DFT results

Task: estimate the r²SCAN+rVV10 result for Tl2HgSnSe4 (C222).
Answer: calculated E_gap 0.86 eV
Measurements on Tl2HgSnSe4 (I-42m) find a band gap of 1.26 eV.

Q: What does r²SCAN+U+rVV10 fit to orders give for monoclinic Fe2 Mn3 O6 (#12) (transition: Néel)?
A: The Curie–Weiss temperature ΘCW from exchange parameters fitted to magnetic orderings is -817 K, the magnon bandwidth from energy mapping is 73 meV and the magnon velocity from energy mapping is 24.8 km s⁻¹.

Task: estimate the r²SCAN+rVV10 result for orthorhombic Na2 Pd1 Se2 (#36).
Answer: mass density 4.68 g cm⁻³, decomposition energy ΔEd (compound minus competing phases) -30 meV per atom and cohesive energy per atom 3.36 eV per atom

Task: estimate the HSE06 hybrid DFT result for Sb2AsS2 (C2/m).
Answer: calculated E_gap 0.68 eV

Q: What does DFT (PBE) give for hexagonal Al1 Ca1 N3 Ti1 (#186)?
A: The net magnetic moment μ is 0.00 μ_B/atom.

Task: estimate the r2SCAN meta-GGA result for orthorhombic Au1 Ge1 Na1 (#62).
Answer: mass density 8.02 g cm⁻³, decomposition energy ΔEd (compound minus competing phases) 45 meV per atom, cohesive energy per atom 3.08 eV per atom and density of states at the Fermi level 0.24 per eV per atom

Q: What does HSE06 hybrid DFT give for hexagonal Cs1 H3 Zn1 (#194)?
A: The calculated direct band gap is 2.81 eV.

Task: estimate the r2SCAN meta-GGA result for orthorhombic Cs1 Hg1 Li1 S2 (#67).
Answer: net magnetic moment μ 0.00 μ_B/atom